Computed values

- FeO2 (P2/c): r2SCAN meta-GGA volume 9 Å^3/atom [measured: FeO2 (P1): volume 14.21 Å³/atom (diffraction)]
- BiSmO (P4/nmm, No. 129): r2SCAN meta-GGA volume 23 Å^3/atom
- RbAg2AsO4 (I-42m): HSE06 hybrid DFT volume 16 Å^3/atom
- TaNbS4 (P-6m2): r2SCAN+rVV10 volume 20 Å^3/atom
- G-phase Ni₁₆Mg₆Si₇: r2SCAN meta-GGA volume 12 Å^3/atom
- Pd6GeSiP (P-6): r2SCAN meta-GGA volume 14 Å^3/atom
- Be₂BH₄F₃ (P2₁, No. 4): r2SCAN+rVV10 volume 10 Å^3/atom
- HfFe6Ga6 (C2/m): r2SCAN meta-GGA volume 14 Å^3/atom
- Be₄HfC₃ (R3̄m, No. 166): r2SCAN+rVV10 volume 8 Å^3/atom
- MoFe₃O₆ (R3, No. 146): r2SCAN meta-GGA volume 10 Å^3/atom
- RuRh4Ga5 (C2/m): DFT (PBE) volume 14 Å^3/atom
- Co₉H (R3̄m, No. 166): r2SCAN meta-GGA volume 10 Å^3/atom
- Fe₆O₅Cl₈ (C2/m, No. 12): r2SCAN+U volume 21 Å^3/atom
- Cr₂CsF₆ (C2/m, No. 12): r2SCAN+U volume 16 Å^3/atom
- RuAlCaO₅ (C2/c, No. 15): r2SCAN meta-GGA volume 12 Å^3/atom
- Co2Mn3O8 (Pmn21): r2SCAN meta-GGA volume 10 Å^3/atom [measured: volume 10.16 Å³/atom (diffraction)]